First-principles data

Crystal  Symmetry  Method  Result  lab value
Tl2GaF5  P21/m, #11  PBE  volume per atom 20.5 Å³/atom  -
chalcopyrite TlAgSe2  I-42d, #122  r²SCAN  theoretical density 6.67 g/cc; energy above the lowest-energy combination of other phases -6 meV atom⁻¹; cohesive energy per atom 2.75 eV per atom; DOS at the Fermi level 0.01 per eV per atom  -
CsGaBr3  Fm-3m  rev-vdW-DF2  E_form -1.22 eV per atom  -
Li2CaF4  P4/nmm  HSE06  calculated minimum direct band gap 9.78 eV  -
Ba2Sr2Ni3O9  C2, #5  r²SCAN  maximum atomic magnetic moment μ_max 1.61 Bohr magnetons; volume magnetization μ_0M 0.00 T; energy by which FM order is favored over the best competing order -1 meV per magnetic atom  -
TlF  P63/mmc  r2SCANh  volume per atom 21.4 Å³/atom  TlF (Pma2): volume = 21.63 Å³/atom (diffraction)
TbNiAl2  Cmcm  r²SCAN  G 62 GPa; Young's modulus (Y) 153 GPa  -
Hf4Ni7Ga4  P-43m, #215  PBE  E_form -0.53 eV per atom  -
cubic CsPbCl3  Pm-3m, #221  r2SCAN+rVV10  volume per atom 35.6 Å³/atom  volume = 35.22 Å³/atom (diffraction)
Cs2MnSe2  Ibam, #72  PBE  maximum atomic magnetic moment μ_max 3.99 Bohr magnetons; volume magnetization μ_0M 0.00 T; energy by which FM order is favored over the best competing order -186 meV per magnetic atom  -
FeOBr  P21/c, #14  r2SCAN+U+rVV10  net magnetic moment μ 0.00 Bohr magnetons per atom  -
K2LiNbO4  Pc  r²SCAN  volume per atom 16.8 Å³/atom  -